Calculated properties

With PET-MAD-S 1.6 (machine-learned potential), we obtain for Nb2SC MAX phase a formation energy per atom of -0.99 eV/atom.

Calculations on calcium magnesium tungstate [#14] with PBEsol yield a formation energy per atom of -2.87 eV/atom.

Calculations on a sheet of FePS3 with PBEsol yield a formation energy per atom of -0.27 eV/atom.

Calculations on TeSe [P4/mmm] with PET-OMat-S (machine-learned potential) yield a formation energy per atom of 0.09 eV/atom.

With PBE, we obtain for Cd3PbSe4 [#221] a formation energy per atom of -0.47 eV/atom.

Calculations on LaBa2TaO6 [#12] with MACE-MPA-0 (machine-learned potential) yield a formation energy per atom of -3.25 eV/atom.

With PBEsol, we obtain for Cs2TeBr3Cl3 [#42] a formation energy per atom of -1.32 eV/atom.

Calculations on a nanosheet of Al3GaTe2SeS with PBEsol yield a formation energy per atom of -0.44 eV/atom.

With PBEsol, we obtain for Fe2Co3Ni3 [P-4m2] a formation energy per atom of -0.04 eV/atom.

Calculations on FeCo4ZnO8 [#160] with PBEsol yield a formation energy per atom of -1.22 eV/atom.

With PBEsol, we obtain for CaSr3 [Pm-3m] (remark: doubtful: it includes the strain energy of another functional's geometry) a formation energy per atom of 0.02 eV/atom.

With PBE, we obtain for distrontium nitride [#166] (remark: doubtful: it includes the strain energy of another functional's geometry) a formation energy per atom of -0.54 eV/atom.

With PBE, we obtain for karrooite (MgTi2O5) [Cmcm] a formation energy per atom of -3.03 eV/atom. In experiments on MgTi2O5 (Cmcm), the formation enthalpy is -2509 kJ/mol (298 K, NIST-JANAF thermochemical tables).

Calculations on WTi2VO8 [#21] with PBEsol yield a formation energy per atom of -2.65 eV/atom.

Calculations on Al6As2PSb3 [#25] with PET-OMat-S (machine-learned potential) yield a formation energy per atom of -0.30 eV/atom.

With r2SCAN, we obtain for niobium(II) oxide [#221] a formation energy per atom of -2.22 eV/atom. When it is measured, the formation enthalpy is -408.78 kJ/mol, or -2.1183 eV/atom (298 K).

With PBEsol, we obtain for YMn6Sn2Si2Ge2 [#191] (remark: doubtful: it includes the strain energy of another functional's geometry) a formation energy per atom of -0.29 eV/atom.

Calculations on Cs4IrCuC4 [P-3m1] with PBEsol yield a formation energy per atom of 0.21 eV/atom.

Calculations on InBiF4 [#4] with PBEsol (remark: doubtful: it includes the strain energy of another functional's geometry) yield a formation energy per atom of -2.06 eV/atom.

Calculations on HfCoNiSi2 [I-4m2] with r2SCAN yield a formation energy per atom of -0.73 eV/atom.

With LDA, we obtain for Cs2LiGaF6 [P-3m1] a formation energy per atom of -3.03 eV/atom.

With r2SCAN+D4, we obtain for B3P2N [#36] a formation energy per atom of -0.48 eV/atom.

Calculations on Nb4NiSn [#124] with LAK (remark: doubtful: it includes the strain energy of another functional's geometry) yield a formation energy per atom of 0.05 eV/atom.

With PBE+D3(BJ), we obtain for a nanosheet of Ga2SbAs [#99] (1 layer) a formation energy per atom of 0.18 eV/atom.

Calculations on CdTl4As4Se [#160] with PBE yield a formation energy per atom of -0.01 eV/atom.

Calculations on SrAl4 [I4/mmm] with PBEsol yield a formation energy per atom of -0.22 eV/atom.

Calculations on LuNi4As2 [#136] with PBE (remark: doubtful: it includes the strain energy of another functional's geometry) yield a formation energy per atom of -0.57 eV/atom.

Calculations on Sc3InAlN5 [#8] with PET-MAD-S 1.6+D3(BJ) (machine-learned potential) yield a formation energy per atom of -1.62 eV/atom.

With TPSS, we obtain for lithium tetraselenophosphate [#121] (remark: doubtful: it includes the strain energy of another functional's geometry) a formation energy per atom of -0.80 eV/atom.

With r2SCAN+D3(BJ), we obtain for BiSbSeTe2 [#10] a formation energy per atom of -0.27 eV/atom.

Calculations on zinc-blende aluminum monophosphide [#216] with r2SCAN yield a formation energy per atom of -0.75 eV/atom. When it is measured, the formation enthalpy is -166.5 kJ/mol, or -0.8628 eV/atom (single crystal, 298 K).

With LAK, we obtain for Cd3F2Cl4 [#139] (remark: doubtful: it includes the strain energy of another functional's geometry) a formation energy per atom of -1.73 eV/atom.